Crystal & Space group & Method & Cell volume per atom [Å3/atom] & experimental value \\
\hline
HfZrO4 & Pc & MACE-MPA-0 (machine-learned potential) & 11.5 & - \\
Ba$_{2}$TiSnO$_{6}$ & Fm-3m & MACE-MPA-0 (machine-learned potential) & 13.8 & - \\
Mg$_{2}$ZnCdTe$_{4}$ & Pm & PET-OMat-S (machine-learned potential) & 33.7 & - \\
zinc-blende GaSb & F-43m & DFT-PBEsol & 28.6 & - \\
Sn$_{3}$Ge$_{3}$Si$_{4}$ & Cm & GFN1-xTB (tight binding) & 25.6 & - \\
Al3Co & Pm-3m & EAM (force field) & 14.4 & - \\
TiSn$_{2}$S$_{6}$ & C2/m & PBE+D3(BJ) & 21.2 & - \\
Li$_{4}$Zn$_{4}$As$_{3}$P & P-43m & MACE-MPA-0 (machine-learned potential) & 17.3 & - \\
La3PTe2 & I4/mmm & MACE-MPA-0 (machine-learned potential) & 31.8 & - \\
In$_{8}$SeS$_{7}$ & Cm & PBEsol+D3 & 22.9 & - \\
BaPbHfZrO$_{6}$ & Pmmm & SevenNet-l3i5+D3(BJ) (machine-learned potential) & 14.7 & - \\
ZrSiC$_{2}$ & R3m & SevenNet-0 (machine-learned potential) & 13.4 & - \\
InGa$_{2}$AlO$_{6}$ & Cm & DFT-PBEsol & 11.1 & - \\
barium diselenide & C2/c & DFT (LDA) & 30.7 & volume 33.10 Å³/atom (diffraction) \\
MgZnO$_{2}$ & R3m & rigid-ion Morse (force field) & 11.9 & - \\
HfTaSe$_{2}$Te$_{2}$ & Pm & PBE+D3(BJ) & 24.5 & - \\
hafnium titanate & I-4m2 & DFT-PBEsol & 12.6 & - \\
CrFeB2 & Pmc21 & PET-OMat-S (machine-learned potential) & 8.2 & - \\
Co$_{6}$Cu & R-3m & SevenNet-l3i5 (machine-learned potential) & 11.1 & - \\
InGa$_{2}$Al$_{4}$PAs$_{6}$ & Cm & DFT-PBE & 24.0 & - \\
LiBiI$_{4}$ & Imma & PET-MAD-S 1.6+D3(BJ) (machine-learned potential) & 37.0 & - \\
manganese disulphide & P-1 & PBE+D3(BJ) & 15.6 & MnS2 (Pa-3): volume 18.76 Å³/atom (diffraction) \\
Cd4TeSSe2 & Pm & Stillinger-Weber (force field) & 28.4 & - \\
Al$_{5}$In$_{3}$O$_{12}$ & P1 & SevenNet-0 (machine-learned potential) & 9.8 & - \\